DFT results

1. stannic sulfide, free-standing 2D crystal: DFT (PBEsol) lowest optical phonon at the zone centre (negative if imaginary) 194.8 cm⁻¹
2. ordered Ga$_{0.5}$Al$_{0.5}$N [Pm]: DFT (PBE) lowest optical phonon at the zone centre (negative if imaginary) 117.1 cm⁻¹, mean electronic relative permittivity 5.157, long-wavelength refractive index (mean over directions) 2.271; vs experimental value: Ga0.5Al0.5N (alloy, P63mc): electronic permittivity 4.4 (film, in the basal plane, infrared ellipsometry)
3. AgAl3 [P4/mmm], on the lattice of CuAl3: r2SCAN meta-GGA lowest optical phonon at the zone centre (negative if imaginary) 110.6 cm⁻¹
4. ordered Sc$_{0.5}$Ga$_{0.5}$N [R-3m]: r2SCAN meta-GGA lowest optical phonon at the zone centre (negative if imaginary) 89.43 cm⁻¹